hexagonal gallium selenide (GaSe) in #194, (10-10) surface plane, film 6.5 angstroms in thickness | PBE | work function φ: 4.7 eV; vs expt.: GaSe (P-6m2): work function = 5.2 eV (ultraviolet photoemission in ultrahigh vacuum)
TaNbP2 in Pc, (010) surface, 9.4 Å film | WC | work function φ: 3.9 eV
monoclinic Pt$_{3}$S$_{2}$Se$_{4}$ in #12, (010) surface plane, film 3.7 angstroms in thickness | PBEsol | work function φ: 5.0 eV
orthorhombic Mo$_{3}$W in #71, (010) surface plane, film 4.4 angstroms in thickness | PBEsol | work function φ: 4.5 eV
cubic nickel (Ni) in #225, (001) surface plane, film 3.5 angstroms in thickness | PBE | work function φ: 5.0 eV; vs expt.: work function = 5.22 eV ((001) face)
niobium disilicide (NbSi$_{2}$), thin (0001)-oriented layer, thickness ≈ 13 Å | LDA | work function φ: 4.3 eV
monoclinic Sn$_{2}$In in #4, (100) surface plane, film 8.9 angstroms in thickness | PBE | work function φ: 3.9 eV
titanium monosilicide (TiSi), thin (001)-oriented layer, around 10 angstroms thick, outermost silicon swapped out for platinum | PBE | work function φ: 4.4 eV
BiSbTe$_{3}$, As-on-Te substitution ($\mathrm{As_{Te}}$) (next to 2 Bi and 4 Sb) in a sheet, 16.7% As doping | RPBE | work function φ: 5.0 eV
monoclinic Pt$_{2}$GeSi in #11, (010) surface plane, film 5.5 angstroms in thickness | revPBE | work function φ: 4.6 eV
orthorhombic CuPt$_{2}$Co in #47, (110) surface plane, film 6.5 angstroms in thickness | r²SCAN | work function φ: 5.1 eV
cubic In$_{3}$Lu in #221, (111) surface plane, film 10.4 angstroms in thickness | r²SCAN | work function φ: 4.1 eV